First-principles data

* trigonal SnPdAg2 (P3m1): PET-OMat-S (machine-learned potential) Voigt–Reuss–Hill shear modulus 14.41 GPa, Young's modulus (Voigt–Reuss–Hill average) 40.71 GPa, elastic modulus C11 84.01 GPa, elastic modulus C12 65.33 GPa, elastic modulus C13 72.78 GPa, elastic modulus C33 128.9 GPa
* monoclinic WNbZr2C4 (C2/m), uniaxial strain ∥ [100]: -1.2%: DFT-r2SCAN maximum first-shell Zr–neighbour separation r_max 2.328 Å, mean transverse strain ε_trans 0.300 %
* cubic Pb (elemental lead) (Fm-3m): DFT-r2SCAN electronic DOS in a window of about ±0.2 eV centered on the Fermi energy 0.488 states/eV per atom, mean carrier speed at the Fermi energy 14.47 10⁵ m/s
* monoclinic InSc4YN6 (C2/m): DFT-PBEsol V/N 12.0 Å³ per atom
* Al3Ta3As8 (P-6): DFT-PBEsol density ρ 6.131 g/cc, average nearest-neighbour interatomic distance 2.457 Å, unit-cell edge length a 9.993 Å, c 3.831 Å, mean distance d_avg of the 5 nearest atoms from the Ta site 2.566 Å
* Si5C4Sn (R3m), at 3 GPa: rev-vdW-DF2 unit-cell edge length a 3.062 Å, c 48.18 Å, density ρ 3.912 g/cc, average nearest-neighbour interatomic distance 1.907 Å, shortest Sn–neighbor distance in the first coordination shell 2.256 Å, maximum first-shell Sn–neighbour separation r_max 2.256 Å
* Sn4S5Se3 (Cm), Cm order with 50% unlike pairs: DFT (LDA) theoretical direct band gap 0.508 eV [observed: SnS1.25Se0.75 (alloy, P-3m1): optical gap = 1.71 eV (300 K, piezoreflectance)]
* rhombohedral Ge7Sn5 (R3): MS2 electronic DOS in a window of about ±0.4 eV centered on the Fermi energy 0.066 states/eV per atom
* tetragonal Ga4P3As (P-4m2), (001) plane strained biaxially by -2.4%: GFN1-xTB (tight binding) (remark: without LO-TO splitting) top zone-centre optical mode 350 cm⁻¹
* ScTe2Sb3Se (R3m), -3% biaxial strain in the (10-10) plane, other dimensions held: DFT (LDA) (remark: doubtful) electronic DOS in a window of about ±0.2 eV centered on the Fermi energy 0.149 states/eV per atom
* rhombohedral Al2GaInS6 (R3): DFT-PBE density ρ 3.745 g/cc, average nearest-neighbour interatomic distance 2.427 Å, unit-cell edge length a 6.261 Å, c 16.88 Å, mean distance d_avg of the 4 nearest atoms from the S site 2.506 Å
* orthorhombic GeSi2C2Sn (Imm2): PBEsol+D3(BJ) (remark: doubtful: it includes the strain energy of another functional's geometry) ΔH_f 0.31 eV atom⁻¹
* hexagonal NbAgLi2O4 (P-6m2): DFT-PBE electronic DOS in a window of about ±0.2 eV centered on the Fermi energy 0.187 states/eV per atom
* rhombohedral PbSiGe2 (R3m), (11-20) plane strained biaxially by -1%: DFT-PBE V/N 26.9 Å³ per atom
* tetragonal Ga2InAlSb4 (P-4m2), (100) plane strained biaxially by -0.5%: DFT-PBE c 12.60 Å, density ρ 5.067 g/cc, average nearest-neighbour interatomic distance 2.717 Å, shortest Al–neighbor distance in the first coordination shell 2.704 Å, maximum first-shell Al–neighbour separation r_max 2.709 Å, (100) out-of-plane strain 0.378 %
* rhombohedral Cu7AgO4 (R-3m): PBE+D3(BJ) harmonic average of the effective mass of holes over crystal directions 0.610 m0
* Ga4TeSeS2, sheet, +2% biaxial strain in its plane: DFT (LDA) (remark: doubtful) E_vac − E_CBM 4.54 eV
* monoclinic InNi2Sb (P2_1): DFT-PBEsol (remark: doubtful: it includes the strain energy of another functional's geometry) ΔH_f 0.06 eV atom⁻¹
* tetragonal AgO (argentic oxide) (P4_2/mmc), (001) plane strained biaxially by -1.6%: DFT-PBE electronic DOS in a window of about ±0.2 eV centered on the Fermi energy 0.462 states/eV per atom, mean carrier speed at the Fermi energy 3.435 10⁵ m/s, strain-induced change in total energy 2.570 meV/atom, average in-plane stress (tensile positive) -1.583 GPa
* hexagonal WN (tungsten mononitride) (P6_3mc): SevenNet-0 (machine-learned potential) Voigt–Reuss–Hill shear modulus 40.93 GPa, Young's modulus (Voigt–Reuss–Hill average) 117.3 GPa, elastic modulus C11 367.6 GPa, elastic modulus C12 226.5 GPa, elastic modulus C13 218.9 GPa, elastic modulus C33 644.4 GPa [observed: WN (phase not stated): Young's modulus = 390 GPa (single crystal)]
* tetragonal PaYO4 (I4_1/amd): MACE-MPA-0+D3(BJ) (machine-learned potential) (remark: without LO-TO splitting) top zone-centre optical mode 647 cm⁻¹
* rhombohedral HfAl2CaO6 (R32), under 10 GPa: DFT-PBE V/N 9.6 Å³ per atom
* rhombohedral GaB12C2 (R-3m): DFT-PBEsol V/N 7.8 Å³ per atom
* tetragonal Lu2AsN2 (I4/mmm), under 2 GPa: DFT-PBEsol (remark: doubtful) electronic DOS in a window of about ±0.2 eV centered on the Fermi energy 0.414 states/eV per atom